DFT results

compound  symmetry  theory  volume [Å³/atom]  lab value
ZnGeF6  R-3  r2SCAN meta-GGA  12  -
orthorhombic AlHLu2Ni9  Amm2  r2SCAN meta-GGA  12  -
Tl3SbSe4  I-43m  r²SCAN+rVV10  30  -
rhombohedral AlF6Tl3  R-3  r²SCAN+rVV10  17  -
orthorhombic LaNO2Ti  P2_12_12_1  DFT (PBE)  13  -
V2MoCl7  C2/m  r²SCAN+U+rVV10  23  -
tetragonal AgBaFTe  P4/nmm  r2SCAN meta-GGA  25  -
Sc2PtBe  Fm-3m  r2SCAN meta-GGA  17  -
SiH3I  Cmc21  r²SCAN+D4  20  SiH3I (P21/c): volume = 19.59 Å³/atom (diffraction)
cubic BaH6NaRh  F-43m  r2SCAN meta-GGA  13  -
Sc2Fe3As  P63/mmc  r2SCAN meta-GGA  15  -
NiMnMoO6  P312  r²SCAN+U  10  -
tetragonal Nb2Se  P4/nmm  vdW-DF-cx  19  Nb2Se (C2/m): volume = 18.51 Å³/atom (diffraction)
tetragonal Cu2InSe4Tl  I-42m  r2SCAN meta-GGA  25  -
K3Cr4F12  R-3  HSE06+D3  14  -
TlSe-type InKS2  -  HSE06 hybrid DFT  26  InKS2 (C2/c): volume = 27.91 Å³/atom (diffraction)